NbFe₂ (P6₂22) by r2SCAN+rVV10 -> volume per atom 14.0 A^3/atom
TlAu₃Se₂ (P3̄m1) by r2SCAN+rVV10 -> volume per atom 26.2 A^3/atom
Cs₃CoFe₃O₈ (P1) by r2SCAN+U -> maximum local magnetic moment 3.65 μB, magnetization 0.00 T, energy change from FM to the most stable non-FM ordering -478 meV per magnetic atom
CuCoO(AsO₄) (C2/m) by r2SCAN+U+rVV10 -> magnetization M 0.00 μ_B/atom
K3FeMo2O9 (Cmcm) by r²SCAN -> magnetization M 0.00 μ_B/atom
CdAlSbSe (Pca2₁) by r2SCAN+rVV10 -> mass per unit volume 4.95 g cm⁻³, formation energy ΔEcp relative to the most competing phases 8 meV per atom, cohesive energy 3.15 eV per atom
HgAlSiSb₃ (Pm) by r2SCAN+rVV10 -> volume per atom 27.8 A^3/atom
LaZnSiSb (P2₁) by r2SCAN+rVV10 -> ΔEf -0.65 eV per atom
Al3C (P1) by r²SCAN -> mass per unit volume 2.86 g cm⁻³, formation energy ΔEcp relative to the most competing phases 71 meV per atom, cohesive energy 4.66 eV per atom, D(EF) 0.16 per eV per atom
Mn22GaB6 (F-43m) by r²SCAN -> magnetization M 0.02 μ_B/atom
NbWFe₄ (202̄3) (P6₃mc) by r²SCAN -> surface energy σ 2.91 J m-2
In₂NbO₅ (Pc) by r²SCAN -> volume per atom 13.7 A^3/atom
CoWO4(CO2) (C2/m) by r2SCAN+U+rVV10 (remark: the magnetic order is undecided) -> magnetization M 0.31 μ_B/atom
Pt₂TiSiS₆ (Pm) by r2SCAN+rVV10 -> magnetization M 0.00 μ_B/atom
Sr₂FeTi₂N₅ (Immm) by r²SCAN -> ΔEf -1.28 eV per atom
AcAgAlNbO₆ (R3) by r²SCAN -> elastic shear modulus 94 GPa, tensile modulus 244 GPa
Cu3MoO6 (R3c) by r²SCAN -> volume per atom 11.1 A^3/atom
ZnNbF₆ (P4₂/m) by r²SCAN -> mass per unit volume 4.03 g cm⁻³, formation energy ΔEcp relative to the most competing phases 107 meV per atom, cohesive energy 4.56 eV per atom
W₃Co₂Al (P4/mmm) by r²SCAN -> maximum local magnetic moment 1.39 μB, magnetization 0.00 T, magnitude of the spin polarisation P at the Fermi energy 0.00 %, energy change from FM to the most stable non-FM ordering -28 meV per magnetic atom
sodium ferrite (P31c) by r²SCAN -> magnetization M 0.00 μ_B/atom; vs measured: NaFeO2 (R-3m): saturation moment per atom = 1.25 μB (in a saturating field, pulsed-field magnetization to 25 T)
Sc₃AsSe₆ (C222₁) by r2SCAN+rVV10 -> mass per unit volume 4.64 g cm⁻³, formation energy ΔEcp relative to the most competing phases 6 meV per atom, cohesive energy 4.70 eV per atom
Sr2Cu2IrO5 (C2/c) by r²SCAN -> ΔEf -1.65 eV per atom
Sr₄Ni₂O₇ (P2₁/c) by r2SCAN+U -> ΔEf -2.32 eV per atom
copper(II) gallate (Pmma) by r2SCAN+U -> calculated electronic band gap 0.62 eV; vs measured: CuGa2O4 (amorphous): optical gap = 3.59 eV (film, as-deposited by RF sputtering, not crystallized, Tauc plot)